{"formula": "t-HfO2", "case": "biaxial ε_∥ = +1.5%, (001) plane", "xc": "DFT (PBEsol)", "remark": "without LO-TO splitting", "maximum zone-center phonon frequency (no LO-TO splitting) [cm-1]": 654, "experimental value": "unstrained HfO2 (P21/c): highest zone-centre phonon = 773 cm⁻¹ (Raman scattering)"}
{"formula": "NiTi2", "sg": "Fm-3m", "xc": "optB86b-vdW", "volume [Å3/atom]": 16.2, "experimental value": "NiTi2 (Fd-3m): volume = 15.11 Å³/atom (diffraction)"}